| formula | symmetry | case | theory | remark | volume [Å³/atom] | observed |
|---|---|---|---|---|---|---|
| C₂H₅NO₂ | P1, No. 1 | external pressure of 4 GPa | r2SCAN+rVV10 | - | 6.6 | C2H5NO2 (P1) at ambient pressure: volume = 7.68 Å³/atom (100 K, diffraction) |
| Cu₂SnO₂Te | Imm2, No. 44 | - | DFT (r2SCAN) | - | 17.2 | - |
| copper hafnium zirconium selenide (Cu₄HfZrSe₆) | Pm, No. 6 | +0.8% [010] uniaxial strain | r2SCAN+D3(BJ) | - | 21.4 | - |
| intermetallic Ta₉Ir | C2/m, No. 12 | +2% [010] uniaxial strain | SevenNet-l3i5 (machine-learned potential) | - | 18.0 | - |
| potassium tin arsenide (KSnAs) | P6₃mc, No. 186 | (101̄0)-plane biaxial strain: +1% | PET-MAD-S 1.6 (machine-learned potential) | - | 31.9 | unstrained KSnAs (P63mc): volume = 31.13 Å³/atom (diffraction) |
| WGeO₄ | P4̄2₁m, No. 113 | - | DFT (r2SCAN) | - | 10.3 | - |
| InPbIO₆ | P312, No. 149 | - | B3LYP | - | 15.5 | - |
| potassium lithium lanthanum iodide (KLi₂LaI₆) | R3, No. 146 | - | DFT (PBEsol) | - | 37.2 | - |
| intermetallic La₄CuAg₂In | R3̄m, No. 166 | - | DFT (PBEsol) | - | 26.2 | - |
| ZnS2C2Se6F6 | R-3 | - | rev-vdW-DF2 | - | 20.0 | - |
| ordered Mg₀.₂₅Zn₀.₇₅S | P3m1, No. 156 | - | r2SCAN+D4 | - | 20.1 | - |
| platinum niobium germanide (Pt₂NbGe₂) | I4/mmm, No. 139 | - | DFT (PBEsol) | - | 16.4 | - |
| Mn2Ni2Al7 | C2/m | - | BEEF-vdW | doubtful: the cells may be in different spin or electronic states, so their differences needn't come from the stated change | 13.7 | - |
| V2GaC | P63/mmc | - | DFT-LDA | - | 11.3 | - |
| intermetallic TaCu₅ | P4/mmm, No. 123 | - | DFT (r2SCAN) | - | 12.6 | - |
| intermetallic TaNb₆Au | Amm2, No. 38 | - | PET-MAD-S 1.6 (machine-learned potential) | - | 18.0 | - |